compound	symmetry	case	functional	remark	result	experimental value
Ba2CoO3	C2/c	-	r2SCAN meta-GGA	-	largest spin moment on one atom 2.480 μB	-
Sr2Co2VF12	P-1	-	r2SCAN meta-GGA	-	largest spin moment on one atom 2.790 μB	-
cubic Mg2Mn2OF6	#227	-	PBE+U	-	largest spin moment on one atom 4.680 μB	-
trigonal CdMnSSe	#156	(0001)-layered antiferromagnetic order	DFT (PBE)	-	largest spin moment on one atom 4.304 μB; energy relative to the ferromagnetic start -14.60 meV per Mn atom	-
tetragonal BaCaCr2O6	#123	-2% (001) biaxial strain	DFT (PBE)	not the ground state; doubtful	largest spin moment on one atom 1.807 μB	-
rhombohedral FeCo5O8	#166	-	r2SCAN meta-GGA	-	largest spin moment on one atom 4.060 μB	-
tetragonal BiFeO3	#99	+2% (001) biaxial strain	rev-vdW-DF2	-	largest spin moment on one atom 3.674 μB; energy relative to the unstrained cell 6.005 meV/atom; mean in-plane stress, positive in tension 3.651 GPa	unstrained BiFeO3 (R3c): ordered moment 3.8 μB (for Fe, approximate)
tetragonal Gd2SiMoO8	#82	+1.5% (001) biaxial strain	DFT (PBEsol)	-	largest spin moment on one atom 6.787 μB; energy relative to the unstrained cell 4.649 meV/atom; mean in-plane stress, positive in tension 4.325 GPa	-
LaMn7O12	C2/m	-	r2SCAN meta-GGA	-	largest spin moment on one atom 3.940 μB	ordered moment 3.86 μB (monoclinic quadruple perovskite I2/m, for Mn, 1.5 K, neutron powder diffraction)
cubic Gd2RuMnO6	#225	-	HSE03	-	largest spin moment on one atom 6.963 μB	-
rhombohedral Rb6Ir3CoO12	#148	-	r2SCAN meta-GGA	-	largest spin moment on one atom 1.070 μB	-
spinel CdCr2O4	Fd-3m	-	PBE+U	-	largest spin moment on one atom 2.990 μB	-
Cs4HgNi3F12	R-3m	-	r2SCAN meta-GGA	-	largest spin moment on one atom 1.734 μB	-
rhombohedral VRhO3	#161	-	PBE+U	-	largest spin moment on one atom 1.880 μB	-
tetragonal KCoF3	#123	-	r2SCAN meta-GGA	doubtful: the cells may be in different spin or electronic states, so their differences needn't come from the stated change	largest spin moment on one atom 2.679 μB	ordered moment 3.33 μB (powder, for Co, neutron diffraction)
hexagonal Hf3Ti2Ga3	#193	+0.8% (0001) biaxial strain	DFT (PBEsol)	-	largest spin moment on one atom 0.163 μB; energy relative to the unstrained cell 2.421 meV/atom; mean in-plane stress, positive in tension 2.404 GPa	-
monoclinic CoNi3O4	#10	+0.75% uniaxial deformation along [100]	DFT (PBEsol)	-	largest spin moment on one atom 2.291 μB; energy relative to the unstrained cell 0.252 meV/atom; uniaxial stress, positive in tension 1.159 GPa	-
tetragonal EuMnCoAs2	#119	+2.4% strain along [110], no Poisson relaxation	DFT (PBEsol)	-	largest spin moment on one atom 6.680 μB; energy relative to the unstrained cell 6.387 meV/atom; uniaxial stress, positive in tension 5.128 GPa	-
monoclinic Cu3FeNi2O6	#12	-	PBE+U	-	largest spin moment on one atom 4.210 μB	-
trigonal SrCuMnF6	#163	-	PBE+U	-	largest spin moment on one atom 4.640 μB	-
WCrN2	P3m1	-	HSEsol	-	largest spin moment on one atom 1.795 μB	-
orthorhombic EuPtGe2	#71	-	PBE+U	-	largest spin moment on one atom 6.710 μB	-
CaCr2O4 spinel	-	(001)-layered antiferromagnetic order	DFT (PBEsol)	-	largest spin moment on one atom 2.669 μB; energy relative to the ferromagnetic start -26.98 meV per Cr atom	CaCr2O4 (Pnma): ordered moment 2.88 μB (for Cr, 1.5 K, neutron powder diffraction)
trigonal LiCr2IO6	#162	-	r2SCAN meta-GGA	-	largest spin moment on one atom 2.770 μB	-
orthorhombic GdFe4Ga2	#58	-	PBE+U	-	largest spin moment on one atom 7.060 μB	-
orthorhombic KNiVF6	#74	-	r2SCAN meta-GGA	-	largest spin moment on one atom 1.840 μB	-
α-MnSO4	-	+1.5% (100) biaxial strain	HSE03	-	largest spin moment on one atom 4.628 μB	unstrained MnSO4 (Cmcm): ordered moment 4.8 μB (for Mn, 4.2 K, neutron powder diffraction)
monoclinic ScV4Cu3O12	#12	-	PBE+U	-	largest spin moment on one atom 1.340 μB	-
rhombohedral Li3Fe3PdO8	#166	+1.6% (0001) biaxial strain	revTPSS	-	largest spin moment on one atom 4.035 μB	-
cubic NaMnH3	#221	+1.5% (111) biaxial strain	DFT (PBE)	not the ground state	largest spin moment on one atom 3.709 μB	-
YBi3Cr4O14	R-3m	-	PBE+U	-	largest spin moment on one atom 2.630 μB	-
cubic Rb2MnF6	-	+1.6% biaxial strain in (111), no Poisson relaxation	HSEsol	-	largest spin moment on one atom 2.897 μB	-